r2SCAN+rVV10 run on CaMgAu2Si2 (calcium magnesium gold silicide) (P-3m1, trigonal) finished: calculated band gap = 0.0 eV
vdW-DF3-opt2 run on intermetallic Ti2CrAg (P4/mmm, tetragonal), cell parameters taken from Zr2CrAg finished: calculated band gap = 0.0 eV
HSE06 hybrid DFT run on Ba2SrCaP2O (Cmcm, orthorhombic) finished: calculated band gap = 1.2 eV
r2SCAN meta-GGA run on AgCNS (C2/c), -3% uniaxial strain along [100] finished: calculated band gap = 2.7 eV [experimental value: AgCNS (C2/c): band gap 3.4 eV (powder, nanostructure, diffuse reflectance)]
GW (G0W0@r2SCAN) run on coesite (silicon dioxide), +2% biaxial (100) strain at constant perpendicular cell length finished: calculated band gap = 8.8 eV [experimental value: unstrained SiO2 (phase not stated): band gap 9.0 eV (indirect)]
DFT (PBEsol) run on intermetallic Ru5Al2In (Cmmm, orthorhombic), cell parameters taken from Ni5Al2In finished: calculated band gap = 0.0 eV
HSE06 hybrid DFT run on La2NSeF (C2/m, monoclinic) finished: calculated band gap = 3.1 eV
HSE12 run on TiZr2C2 (Immm), +3% biaxial strain in the (001) plane finished: calculated band gap = 0.0 eV